Simulation summary

GGA-PBEsol gives AlGaAs2 [P-4m2] (+0.8% biaxial strain in the (001) plane) (remark: without LO-TO splitting) a highest phonon wavenumber at q = 0 (without LO–TO splitting) of 379 cm^-1.
GGA-PBEsol gives KInSn [No. 216] (remark: without LO-TO splitting) a highest phonon wavenumber at q = 0 (without LO–TO splitting) of 168 cm^-1.
LDA+SOC gives In<sub>3</sub>SbP<sub>2</sub> [No. 119] (ε<sub>biax</sub> = -1% in the (110) plane) (remark: without LO-TO splitting) a highest phonon wavenumber at q = 0 (without LO–TO splitting) of 309 cm^-1. As measured, In3SbP2 (alloy, F-43m) has a highest zone-centre phonon of 295 cm⁻¹ (film, room-temperature Raman scattering).
MACE-MPA-0 (machine-learned potential) gives Ni<sub>3</sub>SO<sub>6</sub> [No. 146] (remark: not the ground state; without LO-TO splitting) a highest phonon wavenumber at q = 0 (without LO–TO splitting) of 717 cm^-1.
DFT-LDA gives Ca<sub>6</sub>SnGeO<sub>2</sub> [No. 123] (remark: without LO-TO splitting) a highest phonon wavenumber at q = 0 (without LO–TO splitting) of 385 cm^-1.
GGA-PBEsol gives CrTaC<sub>2</sub> [No. 123] (remark: without LO-TO splitting) a highest phonon wavenumber at q = 0 (without LO–TO splitting) of 674 cm^-1.
PET-OMat-S+D3(BJ) (machine-learned potential) gives Li<sub>8</sub>PbO<sub>6</sub> [No. 148] (remark: without LO-TO splitting) a highest phonon wavenumber at q = 0 (without LO–TO splitting) of 639 cm^-1.
GGA-PBE predicts that ordered Ge<sub>0.75</sub>Si<sub>0.25</sub> [No. 186] (remark: without LO-TO splitting) has a highest phonon wavenumber at q = 0 (without LO–TO splitting) of 378 cm^-1.
PET-MAD-S 1.6 (machine-learned potential) gives ordered Ta<sub>0.5</sub>Nb<sub>0.5</sub>C [No. 44] (remark: without LO-TO splitting) a highest phonon wavenumber at q = 0 (without LO–TO splitting) of 585 cm^-1.
MEAM (force field) predicts that MnFeNi2 [C2/m] (remark: not the ground state; without LO-TO splitting) has a highest phonon wavenumber at q = 0 (without LO–TO splitting) of 261 cm^-1.
GGA-PBE gives AuAgPb<sub>2</sub> [No. 225] (remark: without LO-TO splitting) a highest phonon wavenumber at q = 0 (without LO–TO splitting) of 68 cm^-1.
DFT-LDA predicts that α-NaOH [Cmcm] (remark: without LO-TO splitting) has a highest phonon wavenumber at q = 0 (without LO–TO splitting) of 3612 cm^-1.
GGA-PBEsol predicts that HfPtSi [No. 62] (under biaxial strain of +1.5% in the (001) plane, other dimensions fixed) (remark: without LO-TO splitting) has a highest phonon wavenumber at q = 0 (without LO–TO splitting) of 377 cm^-1.
MACE-MPA-0 (machine-learned potential) gives Zr<sub>6</sub>AlSiC<sub>4</sub> [No. 187] (remark: without LO-TO splitting) a highest phonon wavenumber at q = 0 (without LO–TO splitting) of 588 cm^-1.
SevenNet-0 (machine-learned potential) gives Co<sub>3</sub>Pt<sub>4</sub>Sn<sub>4</sub> [No. 156] (remark: without LO-TO splitting) a highest phonon wavenumber at q = 0 (without LO–TO splitting) of 193 cm^-1.
GGA-PBE predicts that SiC<sub>7</sub> [No. 215] (ε<sub>biax</sub> = +0.8% in the (001) plane) (remark: without LO-TO splitting) has a highest phonon wavenumber at q = 0 (without LO–TO splitting) of 1199 cm^-1.